Computed values

MoSSe (space group P-6m2), P-6m2 order with 5% unlike pairs / DFT (LDA) (remark: doubtful: it includes the strain energy of another functional's geometry) / ΔE relative to the P3m1 configuration: 0.328 meV atom⁻¹
ScYB2O6 (space group R-3), +1% biaxial strain in the (0001) plane / DFT (LDA) / theoretical E_g^dir: 4.558 eV
Ge5Sn (space group Imm2) / MACE-MPA-0 (machine-learned potential) / average volume per atom: 25 Å3/atom
Fe3CoNi8 (space group Pmmm), -1.2% biaxial strain in the (001) plane / DFT-PBEsol / net magnetic moment μ: 1.3 Bohr magnetons per atom
VLiO2 (space group R-3m), -3% uniaxial strain along [0001], other dimensions held / revPBE / electronic density of states near the Fermi level (within about 0.2 eV): 0.514 states/eV per atom / average electron speed at the Fermi level: 2.877 10⁵ m/s
PbSnGe2 (space group P-4m2), -1.5% biaxial strain in the (110) plane / optB86b-vdW / theoretical E_gap: 0.0 eV
Sn5C3 (space group R3m), at 2 GPa / DFT-r2SCAN / electronic density of states near the Fermi level (within about 0.2 eV): 0.318 states/eV per atom
CdNiLa4 (space group F-43m) / DFT-PBE / unit-cell parameter a: 14.19 Å [measured: a = 14.274 Å (Guinier powder X-ray diffraction)]
PtCo3GeSi3 (space group Pm), +1.2% biaxial strain in the (001) plane / DFT-PBEsol / DOS at E_F: 0.366 states/eV per atom
monoclinic SnK2Cl6, +2.4% biaxial strain in the (010) plane / PET-OMat-S (machine-learned potential) / strain energy: 1.235 meV atom⁻¹ / mean biaxial stress (tension positive): 0.273 GPa
Ca3MnPtO6 (space group R-3c) / DFT-r2SCAN / net magnetic moment μ: 0.0 Bohr magnetons per atom
KI (space group Fm-3m) / HSE06@PBE / theoretical E_gap: 4.8 eV [measured: optical gap = 5.8 eV (lowest absorption peak)]
CoRuSi4 (space group R-3m) / SevenNet-l3i5 (machine-learned potential) / wavenumber of the lowest-lying optical phonon at the Brillouin zone centre (negative if imaginary): 131.7 cm^-1
NiCdTe2 (space group R-3m), on the lattice of MnNiTe2 / DFT-PBE / electronic density of states near the Fermi level (within about 0.2 eV): 0.486 states/eV per atom / average electron speed at the Fermi level: 6.977 10⁵ m/s
h-BN (space group P63/mmc), +2.4% uniaxial strain along [11-20] / DFT (LDA) (remark: doubtful) / hole conductivity effective mass (directional harmonic mean): 0.981 m_0
ordered Hg0.8Cd0.2Te (space group Imm2) / MACE-MPA-0+D3(BJ) (machine-learned potential) / bulk modulus K: 39 GPa